- Au3AgCu4Sn4 (Amm2): SevenNet-l3i5 (machine-learned potential) incompressibility 87 GPa
- NbTaTiN$_3$ (Pmm2), uniaxial strain ∥ [001]: -1%: PET-MAD-S 1.6 (machine-learned potential) energy difference ΔE with respect to the unstrained lattice 1.727 meV per atom, stress along the uniaxial loading direction (positive for tension) -5.282 GPa
- lead(II) titanate (P4mm): rVV10 enthalpy of formation -2.6 eV atom⁻¹; vs measured: formation enthalpy -1145.2 kJ/mol (tetragonal, 298 K)
- GeSi$_7$C$_8$ (P3m1): GFN1-xTB (tight binding) atomic volume 11 A^3/atom
- MgZnO2 (P3m1): PBEsol (remark: doubtful: it includes the strain energy of another functional's geometry) total-energy difference E − E_Cm 1.02 meV per atom
- barium zirconium oxide (I4/mcm), uniaxial strain ∥ [001]: -0.5%: rigid-ion Morse (force field) (remark: doubtful: the result may have an error that comes from the set-up or the analysis; without LO-TO splitting) highest phonon wavenumber at q = 0 (without LO–TO splitting) 841 1/cm; vs measured: unstrained BaZrO3 (cubic perovskite, Pm-3m): highest zone-centre phonon 516 cm⁻¹ (single crystal, infrared reflectivity with Kramers-Kronig analysis)
- SnPS$_3$ (P2$_1$/c), biaxial ε$_∥$ = -0.75%, (001) plane: PBE cell parameter a 6.576 Å, cell length b 7.647 Å, c lattice constant 11.49 Å, D$_{calc}$ 3.387 g cm⁻³, ⟨d$_{NN}$⟩ 2.186 Å, shortest S–neighbor distance in the first coordination shell 2.030 Å; vs measured: unstrained SnPS3 (monoclinic, second modification): density 3.56 g/cm³
- PbCaTi2O6 (Cmcm): PBE (remark: doubtful) CBM effective mass 0.76 mₑ
- SiGe (P-6m2), uniaxial strain ∥ [11-20]: -2%: PET-OMat-S (machine-learned potential) atomic volume 22 A^3/atom
- HfZrO4 (P-4m2): PBEsol D$_{calc}$ 8.417 g cm⁻³, ⟨d$_{NN}$⟩ 2.067 Å, cell parameter a 3.572 Å, c lattice constant 5.161 Å, average distance from the Zr site to its 4 nearest neighbors 2.071 Å
- WTaC$_2$ (C2/m), +1.5% shear deformation between [001] and [010]: r2SCAN ⟨d$_{NN}$⟩ 2.155 Å, shortest C–neighbor distance in the first coordination shell 2.099 Å, longest C bond length in the first coordination shell 2.314 Å
- Si3Ge3N8 (Pm): MACE-MPA-0 (machine-learned potential) atomic volume 12 A^3/atom